Simulation summary

TaPtSSe3 (space group P3m1), neutral Se vacancy (site 3 of 3), 24-atom cell by r2SCAN+rVV10 → electronic density of states near the Fermi level (within about 0.4 eV) 0.385 states/eV per atom
LaIr2Al2 (space group P4/nmm), (100) surface, 6.4 Å film by optB88-vdW → electronic density of states near the Fermi level (within about 0.2 eV) 0.608 states/eV per atom
CaLaCo4P4 (101) surface (space group P4/mmm), 3.5 Å film by HSEsol (remark: doubtful) → work function 4.66 eV
Pb2CdO2I2 (space group C2/m) by HSE06 → computed smallest valence-to-conduction band gap at the same k-point 3.245 eV, reciprocal of the direction-averaged inverse hole effective mass 1.025 m_0
LiZrPtGa (110) surface (space group F-43m), 11.1 Å film by BEEF-vdW → computed bandgap energy 0.00 eV
HfPtS4 (space group P-3m1), neutral S on the Pt site (SPt), 24-atom cell, from the pure elements by PET-OMat-S+D3(BJ) (machine-learned potential) → formation energy E_f 2.40 eV
Ba3Ti4O9 (space group R-3m), neutral Ti vacancy (VTi) (site 2 of 2), 32-atom cell, from the pure elements by r2SCAN → formation energy E_f 1.72 eV
AlBAs2 (11-20) surface (space group R3m), 9.2 Å film by optB88-vdW → EA 4.49 eV
CaO2 (100) surface (space group Pna21), 7.0 Å film by PBEsol+D3(BJ) → E_vac − E_VBM 4.01 eV
chalcostibite CuSbS2 by HSE06 → computed largest Eg near the Fermi energy 1.669 eV, computed E_gap (HOMO-LUMO) 1.669 eV [measured: band gap = 1.5 eV (direct, p-type)]
MnW3B8 (space group Pm) by r2SCAN-L → net magnetic moment μ 0.20 Bohr magnetons per atom
La9Al3N2 (space group P-3m1), substitutional Cd on the Al site (CdAl) (site 2 of 2), 1 in 6 by rev-vdW-DF2 (remark: doubtful: it includes the strain energy of another functional's geometry) → substitutional energy 0.17 eV
Cd3HgZn2Te6 (space group Pm), substitutional Sb on the Te site (SbTe) (next to 1 Cd and 3 Zn), 1 in 12 by r2SCAN → computed largest Eg near the Fermi energy 0.701 eV, computed E_gap (HOMO-LUMO) 0.000 eV
MgSe (space group P3121) by HSE06 → V/N 20.3 A^3/atom
InVSe2 (11-20) surface (space group P-6m2), 4.9 Å film by r2SCAN → ⟨dNN⟩ 2.538 Å, separation of the film's two opposite outermost atomic planes 3.882 Å, shortest interatomic distance d_min 2.326 Å
ordered In0.625Ga0.375Se (space group Pm) by HSE06+D3(BJ) → E_form -0.60 eV atom⁻¹
Mg6Te5Se (space group C2/m) by LAK → V/N 26.0 A^3/atom
Ba2MgAsSb (100) surface (space group Cmc21), 7.1 Å film by HISS+SOC → computed bandgap energy 0.98 eV
Pb2ZrTiO6 (space group Cm), neutral Pb vacancy (VPb) (5-fold site), 40-atom cell, from the pure elements by MS2 (remark: doubtful: it includes the strain energy of another functional's geometry) → formation energy E_f 4.23 eV
Hg2Cd3S3Te2 (space group Cm) by PBEsol → V/N 28.5 A^3/atom
HfZrTi2N4 (space group P4/mmm), substitutional Mo on the Ti site (MoTi), 1 in 8 by HSE06 → electronic density of states near the Fermi level (within about 0.4 eV) 0.350 states/eV per atom
Hf2TaSi2 (space group P4/mbm), (100) surface, 13.6 Å film by PBEsol → surface energy per unit area 2.88 J/m2
TiTe4 (space group P4/mcc) by PBEsol → bulk modulus B0 36 GPa
rock-salt HfN (space group Fm-3m) by LDA (VWN) → computed bandgap energy 0.00 eV [measured: band gap = 0 eV (a metal, no gap)]
YSc4In3N8 (space group P2/m), neutral N vacancy (next to 3 In, 2 Sc and 1 Y), 32-atom cell, from the pure elements by PBEsol → formation energy E_f 2.32 eV
ZnCu3O4 (space group Pm-3m) by r2SCAN (remark: doubtful: it includes the strain energy of another functional's geometry) → ΔH_mix relative to ZnO (Fm-3m) and CuO (Fm-3m) -0.296 meV/atom
ordered MgSe0.5Te0.5 (space group R3m) by r2SCAN → unit cell dimension a 4.384 Å, lattice parameter c 21.55 Å
TlSnCl3 (space group R-3), substitutional In on the Sn site (InSn), 1 in 6 by RS-DDH → computed E_gap (HOMO-LUMO) 1.868 eV, total spin magnetic moment of the cell 1 Bohr magnetons, largest on-site spin moment 0.449 Bohr magnetons
CoCuAl2 (space group Fm-3m), neutral Al on the Cu site (AlCu), 32-atom cell by BEEF-vdW → electronic density of states near the Fermi level (within about 0.4 eV) 0.488 states/eV per atom
Ca3Hf2TaN6 (100) surface (space group C2/m), 20.8 Å film by r2SCAN → electronic density of states near the Fermi level (within about 0.2 eV) 0.153 states/eV per atom
Sc6RuGe2 (10-10) surface (space group P-62m), 18.7 Å film by N12 → work function 2.72 eV
BaMo3Te3 (0001) surface (space group P63/m), 4.6 Å film by HSE06 → computed smallest valence-to-conduction band gap at the same k-point 1.626 eV